First-principles data

Crystal  Space group  Case  Theory  Remark  Result  experimental value
niningerite (MgS)  -  (110) surface, 5.5-Å-thick slab  HSE06@PBE  -  ionization energy 5.4 eV  -
wurtzite InN  -  -  SevenNet-l3i5 (machine-learned potential)  -  volume 16 Å³/atom  volume 15.39 Å³/atom (diffraction)
Ge2Si  Pm  neutral Si vacancy (site 4 of 4), 24-atom cell, Si-rich  SevenNet-l3i5 (machine-learned potential)  -  defect formation energy 1.8 eV  -
GaInSe2  P-3m1  Fe(Ga) center, biaxial ε∥ = -1.2% on (0001), 12.5% Fe  vdW-DF-cx  doubtful  net spin moment of the cell 3 μB; largest spin moment on one atom 2.847 μB  -
Al2GaO8ScSi  Cm  -  DFT (PBE)  -  hole mass (harmonic mean over directions) 3.951 m_e  -
L10 FePt(110) slab  -  7.6-Å-thick slab  DFT (PBE)  -  net moment 1.7 μB/atom  -
Y2TaNbO8  P2  -  DFT (PBEsol)  -  bulk modulus 160 GPa  -
Al3As2InSb2  Cmm2  -  DFT (PBE)  -  hole mass (harmonic mean over directions) 0.136 m_e; shear modulus (Hill average) 30.02 GPa; Young's modulus (Hill average) 75.76 GPa; highest zone-centre vibration of the computed cell 336.4 cm⁻¹; energy of mixing from Al3InSb4 and Al3InAs4 in the P-43m structure 30.48 meV/atom  -
PbTh(11-20) slab  R-3m  7.0-Å-thick slab  DFT (r2SCAN)  -  work function 3.2 eV  -
S4SnZr  P2/m  freestanding sheet, layer count 1  optB88-vdW  -  ionization energy 6.6 eV  -
NbSi8TaTi2  Cm  v(Si) (q = 0) center (site 5 of 6), 24-atom supercell, referenced to the pure elements  DFT (r2SCAN)  doubtful: it includes the strain energy of another functional's geometry  defect formation energy -0.6 eV  -
Br2LaZr  R3m  freestanding sheet, N = 3 layers  PBE+D3(BJ)  doubtful  work function 4.2 eV  -
Ga3S2Se  C2/m  freestanding sheet, layer count 1  PBE+D3(BJ)  -  energy of formation -0.6 eV/atom  -
C12CdLi  P6/mmm  Hg(Cd) center, 1 out of 4  vdW-DF-cx  -  density of states within about 0.4 eV of the Fermi level 0.127 states/eV per atom  -
GeSi9  Cm  v(Si) (q = 0) center (site 9 of 9), silicon-rich, 30 atoms/cell  PET-MAD-S 1.6 (machine-learned potential)  -  defect formation energy 3.9 eV  -
Pb3SeTe2  P-3m1  (10-10) surface, 11.6 Å film  DFT (PBEsol)  -  mean distance to the nearest neighbour 2.999 Å; distance between the film's outermost nuclei 10.50 Å; shortest distance between two atoms 2.854 Å  -